DFT results

DFT (LDA) run on MoReTe4 [No. 11] (remark: doubtful: it includes the strain energy of another functional's geometry) finished: heat of formation = -0.13 eV/atom
HSE06+D3(BJ) run on C10H10AuN2S8 [No. 2] finished: atomic volume = 13.0 A^3/atom [experimental value: volume = 13.30 Å³/atom (150 K, diffraction)]
rev-vdW-DF2 run on CuNCO [No. 6] finished: bulk modulus B = 35 GPa
HSE06+D3 run on HgGaBr4 [No. 2], biaxially strained by +3% in the (001) plane finished: maximum first-shell Br–neighbour separation r_max = 2.620 Å, strain along the (001) plane normal = -1.546 %
DFT-r2SCAN run on TlNiGaF6 [No. 149] finished: atomic volume = 15.9 A^3/atom
PET-OMat-S (machine-learned potential) run on Y2MnCo3 [No. 166] finished: frequency of the lowest Γ-point optical mode (negative values denote imaginary frequencies) = 97.41 cm⁻¹
r²SCAN+rVV10 run on manganese niobate [No. 136] (remark: doubtful) finished: direction-averaged hole mass mh (harmonic mean) = 1.423 m_0
r²SCAN+D3(BJ) run on C4H10N2S4 [P21/c], at 6 GPa finished: mean nearest-neighbour distance = 1.215 Å, shortest bond length from H to its first coordination sphere = 1.020 Å, maximum first-shell H–neighbour separation r_max = 1.085 Å
DFT-HSE06 run on Pd5Hg [No. 12] finished: heat of formation = -0.18 eV/atom
HISS run on Mn4Rh4Ir3PtSi4 [No. 215] finished: density of states within about 0.4 eV of the Fermi energy = 0.175 states/eV per atom, spin polarisation in the vicinity of the Fermi level = 85.83 %, maximum local spin moment = 4.154 Bohr magnetons
HSE06+D3(BJ) run on niobium diselenide [No. 205] (remark: doubtful: it includes the strain energy of another functional's geometry) finished: heat of formation = -0.47 eV/atom
r²SCAN+D3(BJ) run on CaSbTe2F [No. 129] finished: computed band gap = 0.00 eV
DFT-HSE06 run on Cd4SnSe5 [No. 82] (remark: doubtful) finished: direction-averaged hole mass mh (harmonic mean) = 5.255 m_0
PET-OMat-S (machine-learned potential) run on Mn6GaGe [P4/mmm], -1% biaxial strain in the (100) plane finished: atomic volume = 12.1 A^3/atom
HSE06+D3(BJ) run on TiMo2S6 [Cm] finished: computed band gap = 0.43 eV
DFT-PBEsol run on Ag2CdSiSTe3 [No. 8], Cm site ordering, fraction of unlike pairs = 50% finished: atomic volume = 28.1 A^3/atom
MACE-MPA-0 (machine-learned potential) run on SnGe2SiSe8 [No. 81] finished: bulk modulus B = 16 GPa
DFT-r2SCAN run on NbWFe2Co8 [No. 115], biaxially strained by +2.25% in the (100) plane finished: total magnetic moment per atom = 1.38 μ_B/atom
DFT-PBEsol run on As2Se3, sheet, -1.2% biaxial strain in its plane finished: frequency of the lowest Γ-point optical mode (negative values denote imaginary frequencies) = 47.70 cm⁻¹
DFT-PBEsol run on In4BP5 [No. 160] finished: frequency of the lowest Γ-point optical mode (negative values denote imaginary frequencies) = 38.81 cm⁻¹
SevenNet-0 (machine-learned potential) run on In2Ga3As2P3 [Imm2] finished: Voigt–Reuss–Hill shear modulus = 26.28 GPa, Hill Young's modulus EH = 68.91 GPa, isotropic Poisson ratio (VRH) = 0.311, Vickers hardness HV from an empirical formula = 3.968 GPa, longitudinal sound speed in the polycrystalline material = 4.507 km/s, vt (polycrystal) = 2.360 km/s
DFT-HSE06 run on MgB2GeO6 [No. 148] finished: computed band gap = 6.67 eV
vdW-DF3-opt2 run on RbLiCdSe2 [No. 119] finished: heat of formation = -1.06 eV/atom
DFT (LDA) run on FeCo2Al3 [I4/mmm], I4/mmm order with 67% unlike pairs finished: density of states within about 0.4 eV of the Fermi energy = 0.686 states/eV per atom, Voigt–Reuss–Hill shear modulus = 137.5 GPa, Hill Young's modulus EH = 338.2 GPa, highest zone-center phonon frequency of the computed cell = 410.9 cm⁻¹, total energy with respect to the P4/mmm-ordered phase = -6.925 meV per atom, isotropic Poisson ratio (VRH) = 0.230